{"compound": "C5H12N2S", "space_group": "P21/c", "expt.": "volume 9.82 Å³/atom (293 K, diffraction)", "method": "HSE06+D3(BJ)", "V/N [Å³ per atom]": 8.9}
{"compound": "trigonal PbS2Se2W", "space_group": "P-3m1, no. 164", "method": "r2SCAN+rVV10", "V/N [Å³ per atom]": 22.5}
{"compound": "Ba3SiO", "space_group": "Pm-3m", "method": "LC-ωPBE", "V/N [Å³ per atom]": 30.4}
{"compound": "rhombohedral Hg4PbTe5", "space_group": "R-3m, no. 166", "method": "PET-OMat-S (machine-learned potential)", "V/N [Å³ per atom]": 30.3}
{"compound": "tetragonal Sb4Sc5Se", "space_group": "I4/m, no. 87", "method": "SOGGA", "V/N [Å³ per atom]": 23.3}
{"compound": "CaPtP6", "space_group": "C2/m", "method": "PET-OMat-S (machine-learned potential)", "V/N [Å³ per atom]": 21.4}
{"compound": "tetragonal Fe5IrSi2", "space_group": "P-4m2, no. 115", "method": "AM05", "V/N [Å³ per atom]": 11.2}
{"compound": "tetragonal Ge4MoTaV4Zr2", "space_group": "I4mm, no. 107", "method": "N12", "V/N [Å³ per atom]": 15.4}
{"compound": "PtNiAl2", "space_group": "I-4m2", "method": "MS-PBEl", "V/N [Å³ per atom]": 13.2}
{"compound": "RbK4CuBi2", "space_group": "R-3m", "method": "DFT (r2SCAN)", "V/N [Å³ per atom]": 38.3}
{"compound": "1T-PdSe2", "space_group": "P-3m1", "expt.": "PdSe2 (Pbca): volume 21.20 Å³/atom (diffraction)", "method": "HSEsol", "V/N [Å³ per atom]": 19.1}
{"compound": "ZrTi4S10", "space_group": "P-3m1", "method": "r2SCAN+D3(BJ)", "V/N [Å³ per atom]": 19.8}
{"compound": "trigonal O6RuSrTe", "space_group": "P312, no. 149", "system": "-2.25% biaxial strain parallel to (0001)", "method": "MACE-MPA-0+D3(BJ) (machine-learned potential)", "V/N [Å³ per atom]": 14.1}
{"compound": "tetragonal Ba3O7Sc2", "space_group": "I4/mmm, no. 139", "method": "MACE-MPA-0 (machine-learned potential)", "V/N [Å³ per atom]": 16.1}
{"compound": "tetragonal Au3Sc2Y", "space_group": "P4/mmm, no. 123", "method": "PET-OMAD-S (machine-learned potential)", "V/N [Å³ per atom]": 19.9}
{"compound": "AlSiO3", "space_group": "P-31m", "system": "+1.5% biaxial strain in the (0001) plane", "method": "DFT (PBEsol)", "V/N [Å³ per atom]": 11.1}
{"compound": "TaW5Mo", "space_group": "Fmm2", "method": "hybrid DFT (HSE06)", "V/N [Å³ per atom]": 16.0}
{"compound": "HfNbF6", "space_group": "P4/mmm", "system": "P4/mmm order with 67% unlike pairs", "method": "OFR2", "V/N [Å³ per atom]": 17.4}
{"compound": "tetragonal Rh8V", "space_group": "I4/mmm, no. 139", "system": "at 3 GPa", "method": "hybrid DFT (HSE06)", "V/N [Å³ per atom]": 13.2}
{"compound": "Zr4Ni5Au3Sn4", "space_group": "P-43m", "method": "r2SCAN+rVV10", "V/N [Å³ per atom]": 16.9}
{"compound": "ZnZrPd2", "space_group": "P63/mmc", "method": "vdW-DF-cx", "V/N [Å³ per atom]": 16.7}
{"compound": "trigonal F6IrK2", "space_group": "P-3m1, no. 164", "expt.": "volume 15.00 Å³/atom (diffraction)", "method": "DFT (PBEsol)", "V/N [Å³ per atom]": 14.7}
{"compound": "MnCo3", "space_group": "P63/mmc", "method": "DFT (PBEsol)", "V/N [Å³ per atom]": 10.0}
{"compound": "Co2B", "space_group": "I4/mcm", "system": "+2.4% biaxial strain in the (001) plane", "expt.": "unstrained Co2B (I4/mcm): volume 8.85 Å³/atom (diffraction)", "method": "DFT (r2SCAN)", "remark": "doubtful", "V/N [Å³ per atom]": 8.8}
{"compound": "cubic Ba2O6ScSr", "space_group": "Fm-3m, no. 225", "method": "SevenNet-l3i5 (machine-learned potential)", "V/N [Å³ per atom]": 17.6}
{"compound": "trigonal C2Hf3S2Ti", "space_group": "P-3m1, no. 164", "system": "-1.2% biaxial strain parallel to (0001)", "method": "DFT (PBEsol)", "V/N [Å³ per atom]": 13.7}
{"compound": "orthorhombic F2OV", "space_group": "Imm2, no. 44", "system": "parallel spin configuration", "method": "DFT (LDA)", "V/N [Å³ per atom]": 11.1}
{"compound": "tetragonal In2Mg2NiPdZr2", "space_group": "P-4m2, no. 115", "method": "SevenNet-l3i5 (machine-learned potential)", "V/N [Å³ per atom]": 19.1}
{"compound": "triclinic F2KO8RbSe2", "space_group": "P1, no. 1", "system": "-2% biaxial strain parallel to (010)", "method": "DFT (PBEsol)", "V/N [Å³ per atom]": 16.6}
{"compound": "A15 Cr3Ge", "system": "-4.5% biaxial strain parallel to (111)", "method": "LAK", "V/N [Å³ per atom]": 11.5}
{"compound": "tetragonal Hf8NiPd", "space_group": "P4/mmm, no. 123", "system": "+1% uniaxial strain parallel to [110]", "method": "DFT (PBEsol)", "V/N [Å³ per atom]": 19.5}
{"compound": "trigonal I6MgNaSb", "space_group": "P312, no. 149", "method": "DFT (PBEsol)", "V/N [Å³ per atom]": 37.8}